Simulation summary

CdI2-type GeI2 [P-3m1], Ga substituting for Ge, 1 in 9 by rev-vdW-DF2 -> unit-cell parameter a 4.233 Å, c-axis length 6.892 Å, average nearest-neighbor distance at the 6-coordinate dopant site 3.012 Å, lattice volume change on a per-atom basis -0.956 %
δ-WN by DFT-PBEsol -> unit-cell parameter a 2.845 Å, c-axis length 2.876 Å, ρ 16.30 g cm⁻³, average nearest-neighbor distance 2.183 Å, shortest interatomic distance 2.183 Å; vs measured: a = 2.893, c = 2.826 Å (hexagonal, WC type (Bh), possibly oxygen-containing), density 15940 kg/m³ (hexagonal)
AgSbI$_{4}$ [P3m1], $\mathrm{As_{Sb}}$ defect, 1 in every 4 substituted by PBE+D3(BJ) -> unit-cell parameter a 4.304 Å, c-axis length 12.34 Å, average nearest-neighbor distance at the 6-coordinate dopant site 2.983 Å, lattice volume change on a per-atom basis -1.469 %
In$_{3}$NPAs [P3m1] by DFT-r2SCAN -> unit-cell parameter a 4.004 Å, c-axis length 9.942 Å
barium strontium niobium oxide Ba$_{3}$SrNb$_{2}$O$_{9}$ [P-3m1], $\mathrm{Ge_{Nb}}$ defect, 1 in every 4 substituted by DFT-PBE -> unit-cell parameter a 5.975 Å, c-axis length 7.671 Å, average nearest-neighbor distance at the 3-coordinate dopant site 1.868 Å, lattice volume change on a per-atom basis -2.135 %
zinc blende SiGe by DFT-PBE -> unit-cell parameter a 5.597 Å, ρ 3.814 g cm⁻³, average nearest-neighbor distance 2.424 Å, Ge–neighbour distance averaged over the 4 closest atoms 2.424 Å
WReO6 [Pmma], N substituting for O (site 5 of 5), 1 in 24 by DFT-PBEsol -> unit-cell parameter a 5.348 Å, b-axis lattice constant 3.772 Å, c-axis length 10.70 Å, average nearest-neighbor distance at the 2-coordinate dopant site 1.838 Å, lattice volume change on a per-atom basis 0.556 %
sodium aluminum oxide Na$_{7}$Al$_{3}$O$_{8}$ [P-1] by DFT-r2SCAN -> unit-cell parameter a 5.836 Å, b-axis lattice constant 7.929 Å, c-axis length 11.26 Å; vs measured: a = 7.972, b = 5.851, c = 11.272 Å (X-ray diffraction, on the paper's own axes)
H4FeMnO4 [P2/m] by rVV10 (remark: not the ground state) -> unit-cell parameter a 4.583 Å, b-axis lattice constant 3.318 Å, c-axis length 5.766 Å, ρ 3.386 g cm⁻³, average nearest-neighbor distance 1.218 Å, lattice parameter β (conventional cell) 90.00 degrees
HfPN$_{3}$ [Amm2], $\mathrm{Si_{P}}$ defect, 1 in every 6 substituted by DFT-r2SCAN -> unit-cell parameter a 2.983 Å, b-axis lattice constant 5.488 Å, c-axis length 8.725 Å, average nearest-neighbor distance at the 4-coordinate dopant site 1.769 Å, lattice volume change on a per-atom basis 0.986 %
K$_{4}$HfCS$_{6}$ [Imm2] by DFT-r2SCAN -> unit-cell parameter a 8.179 Å, b-axis lattice constant 11.37 Å, c-axis length 7.457 Å, ρ 2.583 g cm⁻³, average nearest-neighbor distance 2.384 Å, shortest interatomic distance 1.711 Å
β-AlGaO$_{3}$ [C2/m] by DFT-PBE -> unit-cell parameter a 12.28 Å, b-axis lattice constant 3.026 Å, c-axis length 5.765 Å, lattice parameter β (conventional cell) 103.3 degrees
TiSiC$_{2}$ [R3m], $\mathrm{Al_{Si}}$ defect, 1 in every 7 substituted by DFT-PBEsol -> unit-cell parameter a 3.187 Å, c-axis length 15.99 Å, average nearest-neighbor distance at the 4-coordinate dopant site 2.042 Å, lattice volume change on a per-atom basis 1.171 %
α-AgGaO$_{2}$ [R-3m], $\mathrm{N_{O}}$ defect, 1 in every 14 substituted by DFT-r2SCAN -> unit-cell parameter a 3.000 Å, c-axis length 18.52 Å, average nearest-neighbor distance at the 4-coordinate dopant site 1.982 Å, lattice volume change on a per-atom basis -0.026 %
scandium aluminum oxide ScAlO$_{3}$ [R3c] by DFT-r2SCAN -> unit-cell parameter a 5.076 Å, c-axis length 13.14 Å, ρ 4.076 g cm⁻³, average nearest-neighbor distance 1.912 Å, shortest interatomic distance 1.872 Å; vs measured: ScAlO3 (perovskite, Pnma): density 4.28 g/cm³
Al4GeO8 [C2/m] by DFT-PBEsol -> unit-cell parameter a 11.73 Å, b-axis lattice constant 2.925 Å, c-axis length 9.162 Å
niobium lead sulfide NbPbS$_{2}$ [P6$_{3}$/mmc] by DFT-r2SCAN -> unit-cell parameter a 3.380 Å, c-axis length 17.81 Å
lithium strontium iridium oxide LiSr$_{3}$IrO$_{6}$ [R-3c] by DFT-PBEsol -> unit-cell parameter a 9.566 Å, c-axis length 11.07 Å, ρ 6.338 g cm⁻³, average nearest-neighbor distance 2.130 Å, Li–neighbour distance averaged over the 6 closest atoms 2.243 Å
Ti3Pt [Pm-3n] by DFT-PBE -> unit-cell parameter a 5.042 Å; vs measured: a = 5.033 Å (A15)
cadmium zinc telluride Cd$_{3}$Zn$_{2}$Te$_{5}$ [Imm2] by DFT-r2SCAN -> unit-cell parameter a 4.496 Å, b-axis lattice constant 22.66 Å, c-axis length 6.363 Å, ρ 5.666 g cm⁻³, average nearest-neighbor distance 2.717 Å, Cd–neighbour distance averaged over the 4 closest atoms 2.826 Å
Mn-Fe-Co-Ni compound MnFe$_{2}$Co$_{2}$Ni$_{7}$ [Pmmm], $\mathrm{Cu_{Ni}}$ defect (site 2 of 5), dopant: Cu, 14.3% by DFT-PBE -> unit-cell parameter a 3.549 Å, b-axis lattice constant 3.620 Å, c-axis length 10.53 Å, average nearest-neighbor distance at the 12-coordinate dopant site 2.545 Å, lattice volume change on a per-atom basis 0.832 %
KSbSe$_{2}$ [P2/c] by DFT-PBE -> unit-cell parameter a 6.685 Å, b-axis lattice constant 6.631 Å, c-axis length 13.54 Å
hafnium niobium titanium silicide Hf$_{2}$NbTi$_{5}$Si$_{8}$ [Pmm2] by DFT-r2SCAN -> unit-cell parameter a 3.635 Å, b-axis lattice constant 7.466 Å, c-axis length 9.192 Å
In4ICl3, sheet by DFT-PBE -> unit-cell parameter a 4.646 Å, average nearest-neighbor distance 2.920 Å, vertical height h between the lowest and highest atoms 3.483 Å, I–neighbour distance averaged over the 5 closest atoms 3.273 Å, Cl–neighbour distance averaged over the 5 closest atoms 3.223 Å